First-principles data

With DFT-PBEsol, we obtain for HfSeTe in F4̄3m, No. 216 a formation energy of -1.03 eV/atom.
With DFT-PBEsol, we obtain for C₂InSiTi₄ in P6̄m2, No. 187 a formation energy of -0.82 eV/atom.
With DFT-PBEsol, we obtain for AuBa₂BrO₂ in R3̄m, No. 166 a formation energy of -2.06 eV/atom.
Calculations on CSb₂Ti₆ in Fm3̄m, No. 225 with BEEF-vdW (remark: doubtful: it includes the strain energy of another functional's geometry) yield a formation energy of -0.47 eV/atom.
Calculations on AuCuGe₂Sr in I4̄m2, No. 119 with DFT (LDA) (remark: doubtful: it includes the strain energy of another functional's geometry) yield a formation energy of -0.46 eV/atom.
Calculations on Hg2ZnTe3 in P3m1 with DFT (LDA) (remark: doubtful: it includes the strain energy of another functional's geometry) yield a formation energy of -0.19 eV/atom.
Calculations on Cu2Co2TiSnSe8 in C2/m with DFT (r2SCAN) yield a formation energy of -0.52 eV/atom.
Calculations on LaPd₄Sn₆ in I4̄2m, No. 121 with MACE-MPA-0 (machine-learned potential) yield a formation energy of -0.53 eV/atom.
Calculations on Nb₂Si in I4/mcm, No. 140 with DFT (LDA) (remark: doubtful: it includes the strain energy of another functional's geometry) yield a formation energy of -0.60 eV/atom.
Calculations on Zn3HgS4 in P63mc with vdW-DF2 (remark: doubtful: it includes the strain energy of another functional's geometry) yield a formation energy of -0.67 eV/atom.
Calculations on a 2D sheet of Se₄Sn₃ in R3̄m, No. 166 (1 layer) with hybrid DFT (HSE06) (remark: doubtful: it includes the strain energy of another functional's geometry) yield a formation energy of -0.35 eV/atom.
Calculations on Ba3NiRu2Ir3As6 in F222 with DFT (r2SCAN) yield a formation energy of -0.78 eV/atom.
With SCAN, we obtain for magnesium tetraboride in Pnma, No. 62 (remark: doubtful: it includes the strain energy of another functional's geometry) a formation energy of -0.16 eV/atom. When MgB4 (Pnma) is measured, the formation enthalpy is -71.93 kJ/mol (calorimetry).
Calculations on Cd₅O₈SnZn in Immm, No. 71 with AM05 yield a formation energy of -1.23 eV/atom.
Calculations on Ga₂VZn in I4̄m2, No. 119 with hybrid DFT (HSE06) (remark: doubtful: it includes the strain energy of another functional's geometry) yield a formation energy of -0.14 eV/atom.
Calculations on MoRu₃Si₂ in P4/mmm, No. 123 with DFT (r2SCAN) yield a formation energy of -0.48 eV/atom.